Computed values

formula	symmetry	case	measured	functional	remark	result
BiTiSc2O6	R3	-	-	SevenNet-0 (machine-learned potential)	-	bulk modulus 131 GPa
rubidium graphite	P6/mmm	-	RbC8 (Fddd): formation enthalpy = -47.8 kJ/mol	PBE	-	energy of formation -0.15 eV per atom
Mg2AsI	R3m	-	-	PBE+D3(BJ)	-	lowest optical phonon at the zone centre (negative if imaginary) 40.35 cm⁻¹
GaScGeSiO7	P1	-	-	PBEsol	without LO-TO splitting	top optical phonon 1045 cm⁻¹
rock-salt SnP	Fm-3m	-	-	PET-MAD-S 1.6 (machine-learned potential)	-	volume 21.4 Å³ per atom
SrCu2N2	P2/m	-0.75% biaxial strain in the (010) plane	-	r2SCAN+D3(BJ)	-	density of states within about 0.2 eV of the Fermi level 0.638 states/eV per atom
VMo4Si10	I4/mmm	+1.6% uniaxial strain along [001], other dimensions held	-	PBEsol	-	density of states within about 0.4 eV of the Fermi level 0.210 states/eV per atom; energy relative to the unstrained cell 4.871 meV/atom; uniaxial stress, positive in tension 7.408 GPa
PbBr2	P3m1	-	PbBr2 (Pnma): volume = 30.34 Å³/atom (diffraction)	rVV10	-	volume 35.5 Å³ per atom
cadmium(II) telluride	-	(001) biaxial strain, ε = +1.2%	-	WC	-	energy relative to the unstrained cell 1.174 meV/atom; mean in-plane stress, positive in tension 0.472 GPa
SnGe5N8	F-43m	-	-	PBEsol	doubtful: it includes the strain energy of another functional's geometry	energy of formation -0.08 eV per atom
AlGa2InO6	R3	+2% uniaxial deformation along [0001], cell otherwise fixed	-	MACE-MPA-0 (machine-learned potential)	-	energy relative to the unstrained cell 3.632 meV/atom; uniaxial stress, positive in tension 5.568 GPa
CrNb2Se4	C2/m	+2% strain applied along the [100] axis	unstrained CrNb2Se4 (C2/m): volume = 19.17 Å³/atom (diffraction)	PBEsol	doubtful	volume 18.1 Å³ per atom
RbTlMg2F6	P4/mmm	-	-	PBE	doubtful	hole mass (harmonic mean over directions) 1.410 m_e
HgMgS2	P3m1	+1% uniaxial strain along [0001]	-	GW (G0W0 from PBE)	-	theoretical band gap 1.39 eV
EuCs2As5	Cmc21	-	-	PBE+U	-	energy of formation -0.48 eV per atom
Zn2CdSeTe2	Cm	(010) biaxial strain, ε = -2.4%	-	PBEsol	-	volume 27.1 Å³ per atom
Ga2In2P3As	R3m	(0001) biaxial strain, ε = -3%	-	PET-OMat-S+D3(BJ) (machine-learned potential)	-	energy relative to the unstrained cell 19.43 meV/atom; mean in-plane stress, positive in tension -4.499 GPa
In6PAs3Sb2	Cm	-	-	PET-OMAD-S (machine-learned potential)	-	energy of formation -0.02 eV per atom
Hf3CN2	I4/mmm	-	-	WC	-	density of states within about 0.2 eV of the Fermi level 0.237 states/eV per atom
AlAgZn2	F-43m	-	-	PBE	-	density 6.743 g/cm³; mean distance to the nearest neighbour 2.769 Å; lattice constant a 6.396 Å; mean distance from the Zn site to its 8 nearest neighbours 2.769 Å
zinc blende tungsten mononitride	-	-	-	r2SCAN	-	density of states within about 0.2 eV of the Fermi level 0.883 states/eV per atom; mean Fermi velocity 4.988 10⁵ m/s; energy relative to the wurtzite structure 303.1 meV/atom
H2TaBiS6	R3	-	-	PBE+D3(BJ)	-	density of states within about 0.2 eV of the Fermi level 0.592 states/eV per atom
θ-TaN	P-6m2	+2.4% biaxial strain in the (0001) plane	-	PBEsol	without LO-TO splitting	top optical phonon 524 cm⁻¹
GeSiC2	R3m	-	-	PBEsol	-	lowest optical phonon at the zone centre (negative if imaginary) 203.3 cm⁻¹; mean electronic relative permittivity 7.482; long-wavelength refractive index (mean over directions) 2.735; birefringence (extraordinary less ordinary index) 0.023